Computed values

Crystal, Space group, Case, Functional, Result, experiment
HfN3TaZr, "P3m1, trigonal", -, PBEsol, length of lattice vector a 3.165 Å; lattice constant c 7.723 Å, -
PdTi2Zn, "P4mm, tetragonal", -, PBE, length of lattice vector a 3.192 Å; lattice constant c 6.170 Å, -
BLiO4Si, "I-4, tetragonal", -, PBEsol, length of lattice vector a 4.407 Å; lattice constant c 6.837 Å, "a = 4.399, c = 6.837 Å"
As4NiPt, "P21/c, monoclinic", "P_As (next to 1 As, 2 Ni and 1 Pt), sublattice concentration 1/16", PBEsol, length of lattice vector a 5.831 Å; cell parameter along the b axis 5.836 Å; lattice constant c 5.842 Å; average of the 4 shortest interatomic distances from the doping site 2.367 Å; relative variation of the volume per atom -0.815 %, -
Co3Fe5, "Im-3m, cubic", "Mn_Co, sublattice concentration 1/12", PBEsol, length of lattice vector a 5.603 Å; average of the 8 shortest interatomic distances from the doping site 2.425 Å; relative variation of the volume per atom 0.006 %, -
rocksalt sodium iodide, -, "Te_I, 12.5% Te doping", PBEsol, length of lattice vector a 6.385 Å; average of the 6 shortest interatomic distances from the doping site 3.196 Å; relative variation of the volume per atom -0.330 %, -
TiWN, P3m1, -, PBE, length of lattice vector a 3.005 Å; lattice constant c 4.703 Å; ρ_calc 11.10 g cm⁻³; average nearest-neighbor distance 2.094 Å; smallest interatomic separation 2.075 Å, -
Cu2Na2O6Te, "C2/m, monoclinic", "vanadium-for-Te substitution, sublattice concentration 1/4", PBEsol, length of lattice vector a 5.763 Å; cell parameter along the b axis 8.553 Å; lattice constant c 5.977 Å; average of the 6 shortest interatomic distances from the doping site 1.906 Å; relative variation of the volume per atom -1.860 %, -
Pb2SSe, R-3m, -, PBEsol, length of lattice vector a 4.239 Å; lattice constant c 20.76 Å, -
HfTiO4, P21/m, -, PBE, length of lattice vector a 6.083 Å; cell parameter along the b axis 3.637 Å; lattice constant c 6.934 Å; ρ_calc 6.770 g cm⁻³; average nearest-neighbor distance 1.911 Å; conventional unit-cell parameter β 111.8 deg, HfTiO4 (Pbcn): density 7.21 g/cm³
CdZn2O3, P63mc, "Cl substituting for O (next to 4 Zn), 1 in 18", PBEsol, length of lattice vector a 3.360 Å; lattice constant c 16.74 Å; average of the 4 shortest interatomic distances from the doping site 2.450 Å; relative variation of the volume per atom 3.312 %, -
Al3AuLa, "I4mm, tetragonal", -, PBE, length of lattice vector a 4.388 Å; lattice constant c 10.94 Å; ρ_calc 6.574 g cm⁻³; average nearest-neighbor distance 2.689 Å; smallest interatomic separation 2.519 Å, a = 4.366 Å (295 K)
NiCuO4, Imma, "Ga substituting for Ni, 1 in 4", PBEsol, length of lattice vector a 5.612 Å; cell parameter along the b axis 5.746 Å; lattice constant c 8.004 Å; average of the 6 shortest interatomic distances from the doping site 1.985 Å; relative variation of the volume per atom 1.374 %, -
ordered Si0.5Ge2.5N4, "Pm, monoclinic", -, LDA, length of lattice vector a 7.946 Å; cell parameter along the b axis 3.043 Å; lattice constant c 7.960 Å, -
CdS3Te2Zn4, "R3m, rhombohedral", -, PBE, length of lattice vector a 4.131 Å; lattice constant c 50.71 Å; ρ_calc 4.821 g cm⁻³; average nearest-neighbor distance 2.433 Å; smallest interatomic separation 2.336 Å, -
ZrMoN2, P-6m2, -, PBE, length of lattice vector a 3.006 Å; lattice constant c 5.640 Å; ρ_calc 8.095 g cm⁻³; average nearest-neighbor distance 2.199 Å; smallest interatomic separation 2.160 Å, -